Computed values

Formula  Symmetry  Method  Remark  Result  observed
LiAgF2  R-3m  G0W0 with the Bethe-Salpeter equation (from r2SCAN)  estimated for the indirect exciton, with the direct one at 4.04 eV  calculated optical gap by G0W0 and the Bethe-Salpeter equation 2.41 eV  -
chalcopyrite CdSiAs2  -  G0W0 with the Wannier-Mott model (from r2SCAN)  with the binding by the Wannier-Mott model  calculated optical gap by G0W0 and the Bethe-Salpeter equation 1.48 eV; energy of the lowest direct exciton by G0W0 and the Bethe-Salpeter equation 1.48 eV  band gap = 1.6 eV (chalcopyrite, 298 K)
Ba3SrTa2O9  P-3m1, No. 164  G0W0 with the Bethe-Salpeter equation (from r2SCAN)  -  calculated optical gap by G0W0 and the Bethe-Salpeter equation 4.71 eV; energy of the lowest direct exciton by G0W0 and the Bethe-Salpeter equation 4.78 eV; calculated binding energy of the exciton that the optical gap counts 0.85 eV  -
CeTeO5  C2/c, No. 15  G0W0 with the Bethe-Salpeter equation (from r2SCAN)  -  calculated optical gap by G0W0 and the Bethe-Salpeter equation 3.52 eV; energy of the lowest direct exciton by G0W0 and the Bethe-Salpeter equation 3.60 eV; calculated binding energy of the exciton that the optical gap counts 0.74 eV  -
ZrGeO4  I41/a, No. 88  G0W0 with the Bethe-Salpeter equation (from r2SCAN)  estimated for the indirect exciton, with the direct one at 5.77 eV  calculated optical gap by G0W0 and the Bethe-Salpeter equation 5.63 eV  -
NdNb2O6F  Imma, No. 74  G0W0 with the Bethe-Salpeter equation (from r2SCAN)  estimated for the indirect exciton, with the direct one at 3.75 eV; 4f levels left out  calculated optical gap by G0W0 and the Bethe-Salpeter equation 3.52 eV  -
MgCd2Se3  Imm2  G0W0 with the Wannier-Mott model (from r2SCAN)  with the binding by the Wannier-Mott model  calculated optical gap by G0W0 and the Bethe-Salpeter equation 2.54 eV; energy of the lowest direct exciton by G0W0 and the Bethe-Salpeter equation 2.54 eV  -
TiW2O8  C2/c  G0W0 with the Bethe-Salpeter equation (from r2SCAN)  -  calculated optical gap by G0W0 and the Bethe-Salpeter equation 3.71 eV; energy of the lowest direct exciton by G0W0 and the Bethe-Salpeter equation 3.71 eV; calculated binding energy of the exciton that the optical gap counts 0.44 eV  -
normal spinel MgAl2O4  -  G0W0 with the Bethe-Salpeter equation (from r2SCAN)  -  calculated optical gap by G0W0 and the Bethe-Salpeter equation 8.20 eV; energy of the lowest direct exciton by G0W0 and the Bethe-Salpeter equation 8.20 eV; calculated binding energy of the exciton that the optical gap counts 0.57 eV  -
alpha-NaFeO2-type SrHfN2  -  G0W0 with the Wannier-Mott model (from r2SCAN)  estimated for the indirect exciton, with the direct one at 1.78 eV, and with the binding by the Wannier-Mott model  calculated optical gap by G0W0 and the Bethe-Salpeter equation 1.13 eV  -
ThTa2O7  C2/m, No. 12  G0W0 with the Bethe-Salpeter equation (from r2SCAN)  -  calculated optical gap by G0W0 and the Bethe-Salpeter equation 4.18 eV; energy of the lowest direct exciton by G0W0 and the Bethe-Salpeter equation 4.18 eV; calculated binding energy of the exciton that the optical gap counts 0.41 eV  -
HfSi2O6  C2/c, No. 15  G0W0 with the Bethe-Salpeter equation (from r2SCAN)  -  calculated optical gap by G0W0 and the Bethe-Salpeter equation 7.30 eV; energy of the lowest direct exciton by G0W0 and the Bethe-Salpeter equation 7.34 eV; calculated binding energy of the exciton that the optical gap counts 1.68 eV  -
rutile GeO2  P42/mnm, No. 136  G0W0 with the Wannier-Mott model (from r2SCAN)  with the binding by the Wannier-Mott model  calculated optical gap by G0W0 and the Bethe-Salpeter equation 4.12 eV; energy of the lowest direct exciton by G0W0 and the Bethe-Salpeter equation 4.12 eV  band gap = 4.68 eV (rutile, 10 K, optical absorption)
Ga2GeO5  Pnnm, No. 58  G0W0 with the Bethe-Salpeter equation (from r2SCAN)  -  calculated optical gap by G0W0 and the Bethe-Salpeter equation 4.95 eV; energy of the lowest direct exciton by G0W0 and the Bethe-Salpeter equation 4.95 eV; calculated binding energy of the exciton that the optical gap counts 0.41 eV  -
cubic perovskite LaAlO3  -  G0W0 with the Bethe-Salpeter equation (from r2SCAN)  estimated for the indirect exciton, with the direct one at 5.29 eV  calculated optical gap by G0W0 and the Bethe-Salpeter equation 5.02 eV  LaAlO3 (perovskite): band gap = 5.6 eV (d-state bandgap)
orthorhombic Sr2Si  Pnma, No. 62  G0W0 with the Wannier-Mott model (from r2SCAN)  with the binding by the Wannier-Mott model  calculated optical gap by G0W0 and the Bethe-Salpeter equation 0.92 eV; energy of the lowest direct exciton by G0W0 and the Bethe-Salpeter equation 0.92 eV  -
Cs2Ag2ZrTe4  C222, No. 21  G0W0 with the Bethe-Salpeter equation (from r2SCAN)  estimated for the indirect exciton, with the direct one at 2.50 eV  calculated optical gap by G0W0 and the Bethe-Salpeter equation 2.14 eV  -
inverse spinel Zn2SnO4  Imma, No. 74  G0W0 with the Bethe-Salpeter equation (from r2SCAN)  -  calculated optical gap by G0W0 and the Bethe-Salpeter equation 3.03 eV; energy of the lowest direct exciton by G0W0 and the Bethe-Salpeter equation 3.06 eV; calculated binding energy of the exciton that the optical gap counts 0.20 eV  -
PbMgF6  R-3  G0W0 with the Bethe-Salpeter equation (from r2SCAN)  -  calculated optical gap by G0W0 and the Bethe-Salpeter equation 5.30 eV; energy of the lowest direct exciton by G0W0 and the Bethe-Salpeter equation 5.36 eV; calculated binding energy of the exciton that the optical gap counts 2.18 eV  -
Na6MgTi3Si2O8(PO4)4  P1  G0W0 with the Bethe-Salpeter equation (from r2SCAN)  -  calculated optical gap by G0W0 and the Bethe-Salpeter equation 4.12 eV; energy of the lowest direct exciton by G0W0 and the Bethe-Salpeter equation 4.14 eV; calculated binding energy of the exciton that the optical gap counts 1.52 eV  -
perovskite CaZrS3  -  G0W0 with the Wannier-Mott model (from r2SCAN)  with the binding by the Wannier-Mott model  calculated optical gap by G0W0 and the Bethe-Salpeter equation 2.26 eV; energy of the lowest direct exciton by G0W0 and the Bethe-Salpeter equation 2.26 eV  -
Sm2MgPdO6  P21/c, No. 14  G0W0 with the Bethe-Salpeter equation (from r2SCAN)  4f levels left out  calculated optical gap by G0W0 and the Bethe-Salpeter equation 2.55 eV; energy of the lowest direct exciton by G0W0 and the Bethe-Salpeter equation 2.55 eV; calculated binding energy of the exciton that the optical gap counts 1.05 eV  -
Mo2SeS3  P21/m, No. 11  G0W0 with the Wannier-Mott model (from r2SCAN)  estimated for the indirect exciton, with the direct one at 1.75 eV, and with the binding by the Wannier-Mott model  calculated optical gap by G0W0 and the Bethe-Salpeter equation 1.25 eV  Mo2SeS3 (alloy, P63/mmc): optical gap = 1.79 eV (1 layer, photoluminescence)
thortveitite-type In2Ge2O7  -  G0W0 with the Bethe-Salpeter equation (from r2SCAN)  -  calculated optical gap by G0W0 and the Bethe-Salpeter equation 4.25 eV; energy of the lowest direct exciton by G0W0 and the Bethe-Salpeter equation 4.25 eV; calculated binding energy of the exciton that the optical gap counts 0.28 eV  band gap = 4.43 eV